Simulation summary

Co3Ga in Cmcm, treated as non-magnetic
functional: HSE06
volume: 11 Å³ per atom

SrPtPb in P2_13
functional: r2SCAN
volume: 30 Å³ per atom

Cs2K2HfSe4 in C222
functional: PET-OMat-S (machine-learned potential)
volume: 51 Å³ per atom

C17H13F3O5S in P-1, 0.5 GPa
functional: r²SCAN+D3(BJ)
volume: 10 Å³ per atom
observed: C17H13F3O5S (P-1) at ambient pressure: volume 10.85 Å³/atom (273 K, diffraction)